| formula | space group | case | theory | calculated electronic band gap [eV] | experiment |
|---|---|---|---|---|---|
| K<sub>2</sub>AlBZrO<sub>6</sub> | R3m, rhombohedral | - | RPBE | 3.4 | - |
| ordered In<sub>0.5</sub>Al<sub>0.5</sub>As<sub>0.25</sub>P<sub>0.25</sub>Sb<sub>0.5</sub> | Pmm2, orthorhombic | -4.5% [100] uniaxial strain | PBE | 0.0 | - |
| Nb2Se3 | P21/m | -0.5% biaxial strain in the (001) plane | PBE | 0.0 | unstrained Nb2Se3 (P21/m): band gap 0 eV (a metal, no gap) |
| Ba<sub>3</sub>HfSn<sub>2</sub>O<sub>9</sub> | P4/mmm, tetragonal | - | HSE06@PBE | 3.1 | - |